First-principles data

Experiment gives Si0.5Ge0.5 (alloy, amorphous) an optical gap of 1.45 eV (film, hydrogenated a-Si,Ge:H, about 50 at.% Ge, glow discharge, Tauc plot).
Task: estimate the DFT-LDA result for zinc-blende SiGe in F-43m (at 3 GPa).
Answer: calculated band gap E$_{g}$ 0.39 eV

Experimentally, MgO (rock salt, Fm-3m) at ambient pressure has a band gap of 7.7 eV.
Task: estimate the PBE0@PBE result for h-MgO in P63/mmc (at 8 GPa).
Answer: calculated band gap E$_{g}$ 6.02 eV

Q: What does GW (G0W0 from PBE) give for SrCaHf$_{2}$O$_{6}$ in P4/mmm, #123?
A: The calculated band gap E$_{g}$ is 5.38 eV.

As measured, unstrained CaTiO3 (Pnma) has a band gap of 3.2 eV (powder, 295 K, UV-vis absorption).
Task: estimate the DFT (PBE) result for CaTiO$_{3}$ in I4/mcm, #140 (same cell size and shape as SrTiO$_{3}$).
Answer: calculated band gap E$_{g}$ 2.07 eV

Task: estimate the DFT (PBEsol) result for Ga$_{5}$Te$_{3}$S$_{2}$ in I4/mmm, #139.
Answer: calculated band gap E$_{g}$ 0.00 eV

Measurements on unstrained MoTe2 (2H, P63/mmc) find a band gap of 1.0 eV (indirect, bulk).
Q: What does GW (G0W0 from PBEsol) give for 2H-MoTe$_{2}$ (ε_[11$\bar{2}$0] = +1.5%, uniaxial)?
A: The calculated band gap E$_{g}$ is 0.99 eV.

Task: estimate the HSE06@PBE result for Rb$_{2}$ClBr in P4/mmm, #123.
Answer: calculated band gap E$_{g}$ 5.19 eV

Task: estimate the HSEsol result for InBSbAs in Pmm2, #25.
Answer: calculated band gap E$_{g}$ 0.00 eV

Task: estimate the DFT-LDA result for K$_{2}$TaNbS$_{6}$ in P4/mmm, #123.
Answer: calculated band gap E$_{g}$ 0.00 eV

Task: estimate the DFT-LDA result for MoReS4 in Pm (-0.5% uniaxial strain along [100]).
Answer: calculated band gap E$_{g}$ 0.00 eV

Task: estimate the DFT-LDA result for NbW2MoS8 in Pmm2 (+3% biaxial strain in the (010) plane).
Answer: calculated band gap E$_{g}$ 0.00 eV

Q: What does DFT (PBEsol) give for SnPtS$_{2}$Te$_{2}$ in P2/m, #10?
A: The calculated band gap E$_{g}$ is 0.00 eV.

In the lab, Ga0.75Al0.25As (alloy, F-43m) shows a band gap of 1.81 eV (film, 300 K, direct, reflectivity).
Q: What does DFT (PBEsol) give for Ga$_{3}$AlAs$_{4}$ in P3m1, #156 (ε_[0001] = +2.4%, uniaxial)?
A: The calculated band gap E$_{g}$ is 0.41 eV.

Task: estimate the rev-vdW-DF2 result for VHfCN in I$\bar{4}$m2, #119.
Answer: calculated band gap E$_{g}$ 0.00 eV

Task: estimate the DFT (PBEsol) result for Ti2Hf3Nb2C7 in Imm2 (at 5 GPa).
Answer: calculated band gap E$_{g}$ 0.00 eV

Task: estimate the PBE0 result for K4NaCl5 in I4/mmm (at 4 GPa).
Answer: calculated band gap E$_{g}$ 7.50 eV

Experiment gives PbTe (Fm-3m) a band gap of 0.31 eV (rock salt, 300 K).
Q: What does PBE0@PBE give for rock-salt PbTe in Fm-3m?
A: The calculated band gap E$_{g}$ is 1.67 eV.

Task: estimate the HSE06@PBE result for Ba$_{2}$HfZrO$_{6}$ in P4/mmm, #123 (same cell size and shape as Pb$_{2}$HfZrO$_{6}$).
Answer: calculated band gap E$_{g}$ 5.15 eV

Task: estimate the HSE06 hybrid DFT result for MgCd$_{2}$Zn$_{3}$O$_{6}$ in P3m1, #156.
Answer: calculated band gap E$_{g}$ 1.65 eV

Task: estimate the DFT (PBE) result for AlTaO$_{4}$ in C2/m, #12 (ε_[010] = +3%, uniaxial).
Answer: calculated band gap E$_{g}$ 3.97 eV

Experiment gives YPtSb (F-43m) a band gap of 0.16 eV (high-temperature resistivity).
Task: estimate the HSE06 hybrid DFT result for YPtSb in F$\bar{4}$3m, #216.
Answer: calculated band gap E$_{g}$ 0.90 eV

Q: What does DFT (PBEsol) give for Sn$_{2}$ZrTiO$_{6}$ in Fm$\bar{3}$m, #225?
A: The calculated band gap E$_{g}$ is 1.71 eV.

Q: What does GW (G0W0 from PBE) give for In$_{2}$AlSb$_{3}$ in P3m1, #156?
A: The calculated band gap E$_{g}$ is 0.68 eV.

Task: estimate the HSE06@PBE result for an ultrathin sheet of InSe (uniaxially strained in-plane by +1.6%, normal to a shortest lattice vector, remaining dimensions unchanged).
Answer: calculated band gap E$_{g}$ 1.84 eV

Q: What does DFT-LDA give for ScIn2GaN4 in Cm (-0.5% biaxial strain in the (001) plane)?
A: The calculated band gap E$_{g}$ is 1.06 eV.

Q: What does HSE06@PBE give for Cd$_{3}$ZnSe$_{4}$ in Pm, #6 (under 4 GPa pressure)?
A: The calculated band gap E$_{g}$ is 1.74 eV.

Task: estimate the HSE06+D3(BJ) result for CsAuCuBr$_{3}$ in Ama2, #40.
Answer: calculated band gap E$_{g}$ 2.27 eV

Task: estimate the DFT (PBE) result for CuGa in Pm$\bar{3}$m, #221.
Answer: calculated band gap E$_{g}$ 0.00 eV

Task: estimate the HSEsol result for BeSnP$_{2}$ in I$\bar{4}$2d, #122.
Answer: calculated band gap E$_{g}$ 1.48 eV

Task: estimate the r2SCAN meta-GGA result for YGaO3 in P63/mmc (at 3 GPa).
Answer: calculated band gap E$_{g}$ 3.40 eV

Q: What does rSCAN give for TaVO$_{5}$ in Cm, #8?
A: The calculated band gap E$_{g}$ is 1.98 eV.

Q: What does DFT (PBE) give for InBeAs in P6$_{3}$/mmc, #194 (same cell size and shape as LiBeAs)?
A: The calculated band gap E$_{g}$ is 0.00 eV.